DFT results

spin-polarised G0W0@HSE06 (with PBE+U's spin-orbit coupling added) run on VZnF4 (I4_1md), start: HSE06 finished: G0W0(HSE06) quasiparticle gap including SOC = 4.72 eV, conduction band edge spin splitting (HSE06+G0W0 with SOC) = 0.00 eV, HSE06+G0W0+SOC energy of the lowest empty d level relative to the conduction band minimum = 2.70 eV
r2SCAN run on Fe2Ni3ZnO8 (Cm) finished: maximum on-site magnetic moment = 3.79 Bohr magnetons, spontaneous magnetization = 0.33 T, Fermi-level spin polarization magnitude = 100 %, energy gain of the FM state over the most stable alternative spin configuration = -117.9 meV per magnetic atom
r2SCAN run on β1-ZnNi (P4/mmm) finished: volumetric mass density = 8.91 g/cm³, atomisation energy per atom = 3.32 eV per atom, DOS(E_F) = 0.272 per eV per atom
HSE06 run on LiAsSe2 (Cc) finished: formation energy = -0.6 eV per atom
r2SCAN run on NaAsF6 (Fm-3m) finished: formation energy = -2.6 eV per atom
r2SCAN run on Cu2ZrCl6 (R-3) finished: B_0 = 17 GPa
PBE run on Rh3Te (P6_3/mmc) finished: cell volume per atom = 16 Å3/atom
spin-polarised G0W0@HSE06 (with PBE+U's spin-orbit coupling added) run on CrSbO4 (I4_1md), start: HSE06 finished: G0W0(HSE06) quasiparticle gap including SOC = 3.33 eV, conduction band edge spin splitting (HSE06+G0W0 with SOC) = 0.00 eV, HSE06+G0W0+SOC energy of the lowest empty d level relative to the conduction band minimum = 1.39 eV
HSEsol run on GaInLi2Te4 (I-42m) finished: calculated electronic band gap = 1.6 eV
r2SCAN run on Fe2Ag2TeSe3 (C2) finished: max. AM spin splitting = 0.36 eV, average AM spin splitting = 0.075 eV, stabilization energy of the best altermagnetic state over the best non-altermagnetic state = 63.8 meV per magnetic atom
r²SCAN+U run on CrGe2O6 (Amm2) finished: E_compound − E_competing phases = 19 meV atom⁻¹
r²SCAN+D4 run on P4S4 (Cmc2_1) finished: formation energy = -0.1 eV per atom; vs lab value: P4S4 (phase not stated): formation enthalpy = -170.5 kJ/mol (298 K)
r2SCAN run on Co3Fe3Ge2 (Pn-3m) finished: volumetric mass density = 8.86 g/cm³, E_compound − E_competing phases = 16 meV atom⁻¹, atomisation energy per atom = 4.65 eV per atom, DOS(E_F) = 0.30 per eV per atom
r²SCAN+rVV10 run on Pt2CoFe (P4/mmm) finished: volumetric mass density = 15.52 g/cm³, E_compound − E_competing phases = -26 meV atom⁻¹, atomisation energy per atom = 5.83 eV per atom, DOS(E_F) = 0.41 per eV per atom
r2SCAN run on Tl3ReO5 (P63mc) finished: volumetric mass density = 7.72 g/cm³, atomisation energy per atom = 4.37 eV per atom
r²SCAN+rVV10 run on Al(SeO3)Br·6H2O (R3c) finished: total magnetic moment per atom = 0.0 μB per atom
r²SCAN+U run on CoCs2O3 (C2/m) finished: maximum on-site magnetic moment = 2.84 Bohr magnetons, spontaneous magnetization = 0.00 T, energy gain of the FM state over the most stable alternative spin configuration = -79 meV per magnetic atom
r²SCANh run on CrF2 (Pbca) finished: cell volume per atom = 12 Å3/atom; vs lab value: CrF2 (P21/c): volume = 12.96 Å³/atom (diffraction)
r²SCAN+rVV10 run on LuRbS2 (R-3m) finished: volumetric mass density = 5.24 g/cm³, E_compound − E_competing phases = -209 meV atom⁻¹, atomisation energy per atom = 5.02 eV per atom
optB86b-vdW run on PSI3 (R3m) finished: cell volume per atom = 42 Å3/atom
HSE06+D3 run on PbBa2I6 (P-62m) finished: cell volume per atom = 37 Å3/atom
HSE06 run on TaTlF6 (R-3m) finished: cell volume per atom = 19 Å3/atom
GW (G0W0@r²SCAN) run on NaLaS2 (P63/mmc) finished: calculated electronic band gap = 3.6 eV
r2SCAN run on CrSeI (F-43m) finished: calculated electronic band gap = 1.1 eV